Computed values

| Crystal | Space group | System | measured | Functional | Remark | Calculated direct gap Eg,dir [eV] |
|---|---|---|---|---|---|---|
| NaLa2TaO6 | P21/c | +2.4% biaxial strain in the (100) plane, other dimensions held | - | DFT (r2SCAN) | - | 4.610 |
| MgZn3Te4 | P-4m2 | - | MgZn3Te4 (alloy, F-43m): band gap = 2.4 eV (UV-vis-NIR transmittance) | DFT (r2SCAN) | - | 1.969 |
| C2 F6 Se1 | P2_1/m | external pressure of 4.5 GPa | - | mBEEF | - | 3.476 |
| Cd1 Hg2 S2 Se1 | R3m | - | - | hybrid DFT (HSE06) | - | 0.671 |
| HfS3 | P21/m | - | HfS3 (monoclinic ZrSe3-type, P21/m): smallest direct gap = 2.3 eV (nanostructure, UV-vis-NIR absorption) | r²SCAN+D3(BJ) | - | 1.510 |
| BaAu2HfS4 (barium gold hafnium sulfide) | I222 | in the unit cell of BaAu2HfSe4 | - | hybrid DFT (HSE06) | - | 2.813 |
| Br3 Fe2 N3 P2 | P1 | - | - | evGW0@r²SCAN | doubtful | 0.700 |
| C2Cl6Se | P21/m | at 3 GPa | - | HSE06+D3(BJ) | - | 2.442 |